Computed values

PBE predicts that Si₂GeSb₄ (No. 11) has a unit cell dimension a of 11.01 Å, a b-axis lattice constant of 4.117 Å, a c-axis lattice parameter of 11.11 Å, a crystal density of 4.424 g/cc, an average nearest-neighbor distance of 2.666 Å and a β angle of the conventional unit cell of 113.3 degrees. PBEsol predicts that ZrTaCu₂ (No. 99) (P = 6 GPa) has a density of states within about 0.4 eV of the Fermi energy of 0.854 states/eV per atom. r2SCAN gives indium monoantimonide-I a GH of 22.57 GPa, a Young's modulus E in the Hill approximation of 57.75 GPa, an elastic constant C11 of 63.73 GPa, an elastic constant C12 of 33.58 GPa, an elastic constant C44 of 29.58 GPa and a νH of 0.279. When InSb (F-43m) is measured, the shear modulus is 23 GPa (isotropic average), the Young's modulus is 61.9 GPa (zincblende, isotropic polycrystal average), the C11 is 67.17 GPa (zincblende, single crystal, 298 K), the C12 is 37.88 GPa (single crystal, 0 K, ultrasonic pulses), the C44 is 30.2 GPa (cubic, single crystal, 298 K) and the Poisson's ratio is 0.298 (isotropic average of measured elastic constants). LDA gives SrMg (Pm-3m) (at 1 GPa) (remark: without LO-TO splitting) a highest phonon wavenumber at q = 0 (without LO–TO splitting) of 187 1/cm. MACE-MPA-0 (machine-learned potential) gives Ti₂Co₃Ag (No. 166) a lowest ω_opt(Γ) (< 0 if imaginary) of -53.11 1/cm. Stillinger-Weber (force field) gives CdZnSeTe (R3m) (-0.8% biaxial strain in the (0001) plane) a lowest ω_opt(Γ) (< 0 if imaginary) of 69.07 1/cm. PBE gives GeSi7C8 (P3m1) a crystal density of 3.543 g/cc, an average nearest-neighbor distance of 1.902 Å, a unit cell dimension a of 3.113 Å, a c-axis lattice parameter of 20.40 Å and an average Ge-site bond length (4 nearest neighbors) of 1.951 Å. PBEsol+SOC predicts that a nanosheet of WReS₂Se₂ has a density of states within about 0.2 eV of the Fermi energy of 0.442 states/eV per atom.